Computed values

PBE+U gives CoFe2VO6 (space group P-1, triclinic) a net magnetization of 0.00 μB/atom.
PBE gives Sr2TiCrO6 (space group P4/mmm, tetragonal) (-2.25% (001) biaxial strain, out-of-plane dimension fixed) a net magnetization of 0.20 μB/atom.
rev-vdW-DF2 gives MnNiCl2I2 (space group Cm, monoclinic) (under uniaxial strain of +1.6% in the [001] direction) a net magnetization of 1.16 μB/atom.
optB88-vdW predicts that Ru6PbGe (space group P-6m2, hexagonal) has a net magnetization of 0.04 μB/atom.
PBE+U predicts that SrCrI6O18 (space group R3) has a net magnetization of 0.08 μB/atom.
LDA predicts that ScCrH2 (space group Pmmm, orthorhombic) (in the ScVH2 lattice) has a net magnetization of 0.51 μB/atom.
LAK predicts that EuSrVO4 (space group I4mm, tetragonal) (under uniaxial strain of +2% in the [100] direction) has a net magnetization of 1.14 μB/atom.
PBEsol predicts that an atomically thin sheet of Sn2WCrS8 (+4.5% equibiaxial in-plane strain) has a net magnetization of 0.09 μB/atom.
PBEsol predicts that VFeB8 (space group P2/m, monoclinic) has a net magnetization of 0.02 μB/atom.
r²SCAN predicts that NaSbVO4 (space group P4322, tetragonal) has a net magnetization of 0.00 μB/atom.
LAK gives MnFe2Pt3Ni6 (space group Pmm2) (+2.4% biaxial strain in the (100) plane) a net magnetization of 1.35 μB/atom.
r²SCAN gives Na2MnVO4 (space group C2/m, monoclinic) a net magnetization of 0.75 μB/atom.
r²SCAN gives Li2SrV2O7 (space group Cmcm, orthorhombic) a net magnetization of 0.00 μB/atom.
r²SCAN gives FeCoPdNi (space group Pmmm) (+3% uniaxial strain along [010], other dimensions held) a net magnetization of 1.47 μB/atom. Measurements on unstrained Fe0.25Co0.25Ni0.25Pd0.25 (alloy, Fm-3m) find a saturation moment per atom of 1.478 μB (magnetization isotherm at 50 K).
PBEsol gives ScMn2AlAs (space group I4mm, tetragonal) (ferromagnetic (110) sheets with alternating magnetization) a net magnetization of 0.00 μB/atom.
PBE predicts that Hf2Cr3Si (space group P63/mmc, hexagonal) has a net magnetization of 0.00 μB/atom.
PBEsol predicts that Cu2FeSnS4 (space group Fmm2) (+3% biaxial strain in the (001) plane) has a net magnetization of 0.00 μB/atom.
r²SCAN predicts that Co2Ti2SiGe (space group P-6m2, hexagonal) (in the Co2Ni2SiGe lattice) has a net magnetization of 0.67 μB/atom.
WC gives Fe2MnPt3Ni2 (space group Cmmm, orthorhombic) a net magnetization of 1.41 μB/atom.
PBE gives MnVP2 (space group P-3m1) a net magnetization of 0.40 μB/atom.
LDA predicts that RuCoNi2Al4 (space group R-3m, rhombohedral) ((0001) in-plane biaxial strain of +1.6%) has a net magnetization of 0.00 μB/atom.
LDA (VWN) gives MoVS4 (space group P-6m2, hexagonal) a net magnetization of 0.00 μB/atom.
vdW-DF-cx predicts that tetragonal SrRuO3 (space group I4/mcm, tetragonal) ((001) in-plane biaxial strain of -2.4%) has a net magnetization of 0.28 μB/atom. Measurements on unstrained SrRuO3 (GdFeO3-type orthorhombic perovskite, Pnma) find a saturation moment per atom of 0.32 μB (approximate).
LDA+SOC gives 1T-VS2 (in the TaS2 lattice) a net magnetization of 0.10 μB/atom.